Calculated properties

Zr2PtPd in No. 65 by DFT-PBEsol => lowest optical phonon frequency at Γ (imaginary shown as negative) 38.49 cm-1
CsZn4P3 in P4/mmm, +2.4% uniaxial strain along [001] by DFT-r2SCAN => energy relative to the unstrained structure 1.801 meV/atom, uniaxial normal stress (compression negative) 1.298 GPa
Mg2CdHgZn2Te6 in P2, -2.4% biaxial strain in the (001) plane by DFT-PBEsol (remark: without LO-TO splitting) => highest Γ-point phonon frequency 285 cm-1
Pb2SnSSe2 in No. 164, +1% biaxial strain in the (10-10) plane by optB86b-vdW => average volume per atom 27.8 A^3/atom
wurtzite beryllium oxide in No. 186, +5.4% shear strain between [11-20] and [0001] by DFT-r2SCAN => energy relative to the unstrained structure 9.174 meV/atom, shear stress 7.883 GPa
WHfS4 in No. 187, on the lattice of WMoS4 by rVV10 => calculated energy band gap 0.00 eV
LiBaScAs2 in No. 119 by DFT-PBEsol (remark: doubtful) => direction-averaged optical dielectric constant 11.43, direction-averaged n(0) 3.381
Sc3SeS2 in No. 71 by DFT-PBEsol => formation enthalpy -1.90 eV atom⁻¹
ordered Ga0.5Al0.5BN2 in No. 160, +1% biaxial strain in the (0001) plane, other dimensions held by DFT-HSE06 => calculated minimum direct band gap 5.005 eV
InAl4N2P3 in R3m, +3% biaxial strain in the (10-10) plane by BLYP => energy relative to the unstrained structure 16.46 meV/atom, direction-averaged in-plane stress σ_ip (positive for tension) 4.809 GPa
CaBi2SnO6 in No. 146, +1% uniaxial strain along [11-20] by DFT-HSE06 => calculated energy band gap 4.44 eV
AlCd in No. 164, 4 + 4 superlattice by HSE12s => average volume per atom 20.1 A^3/atom
Pb5HgSe3Te3 in P3m1 by DFT-PBEsol => formation enthalpy -0.36 eV atom⁻¹
Sc2AlN3 in No. 164, -0.5% biaxial strain in the (0001) plane by DFT-r2SCAN => out-of-plane strain ε_⊥ for the (0001) orientation 0.184 %
InGa4AlSb6 in No. 156, -3% uniaxial strain along [11-20] by DFT-r2SCAN => lattice parameter a 4.390 Å, lattice constant c 21.64 Å, density 5.402 g/cm^3, ⟨d_NN⟩ 2.659 Å, minimum first-shell distance around Sb 2.643 Å, distance from Sb to its farthest first-shell neighbor 2.821 Å
ordered Hf0.5Zr0.5VSn in No. 63 by DFT-HSE06 => calculated energy band gap 0.00 eV
rubidium azide in No. 123 by DFT-HSE06 => calculated energy band gap 5.06 eV
Bi3SbO2Te4 in Cm, on the lattice of Bi3SbO2Se4 by DFT-r2SCAN (remark: doubtful) => static dielectric constant 53.3
ordered AlP0.75Sb0.25 in No. 156 by DFT-PBEsol (remark: without LO-TO splitting) => highest Γ-point phonon frequency 446 cm-1
TaAlRu3 in No. 63 by DFT-r2SCAN (remark: without LO-TO splitting) => highest Γ-point phonon frequency 337 cm-1
L12 ZrRh3, +3.6% biaxial strain in the (111) plane by r2SCAN-L => average volume per atom 16.2 A^3/atom [measured: unstrained ZrRh3 (Pm-3m): volume 15.14 Å³/atom (diffraction)]
Nb3CoAl3Ge2 in No. 189 by DFT-HSE06 => formation enthalpy -0.39 eV atom⁻¹
Cs2AcLaTeS3 in No. 6 by DFT-PBEsol => average volume per atom 35.2 A^3/atom
Cu2SiS3 in No. 36 by DFT-PBEsol => average volume per atom 17.1 A^3/atom
ordered AgInSe0.5S1.5 in No. 5, +1.5% biaxial strain in the (001) plane, other dimensions held by DFT-r2SCAN => lowest optical phonon frequency at Γ (imaginary shown as negative) 31.79 cm-1
VCu3 in No. 221 by DFT (LDA) => net spin moment 0.71 μB/atom
Ta2PtAl3 in No. 194 by EAM (force field) (remark: doubtful: it relaxed to a cell whose proportions differ from the given one's by over 8%) => Voigt–Reuss–Hill shear modulus 27.71 GPa, VRH-averaged elastic modulus E 77.77 GPa, elastic stiffness coefficient c11 174.0 GPa, elastic stiffness coefficient c12 113.5 GPa, elastic stiffness coefficient c13 110.5 GPa, elastic stiffness coefficient c33 190.6 GPa
Mo2RuIr5Al4 in I4/mmm by DFT-PBEsol (remark: doubtful) => mixing energy relative to MoIr3Al2 and MoRu3Al2 in the P4/mmm structure -15.65 meV/atom
MgHg5Se4Te2 in P3m1, +2% biaxial strain in the (0001) plane, other dimensions held by PET-MAD-S 1.6 (machine-learned potential) (remark: without LO-TO splitting) => highest Γ-point phonon frequency 245 cm-1
Hf2Mo2CN2 in No. 44, on the lattice of Hf2Nb2CN2 by r2SCAN+SOC => electronic DOS in a window of about ±0.2 eV centered on the Fermi energy 0.459 states/eV per atom
SrAg2SiS4 in No. 23, on the lattice of BaAg2SiS4 by DFT-r2SCAN => static dielectric constant 16.1
B4PAsSb2 in No. 121, +3% biaxial strain in the (001) plane, other dimensions held by HSE12 => calculated minimum direct band gap 1.531 eV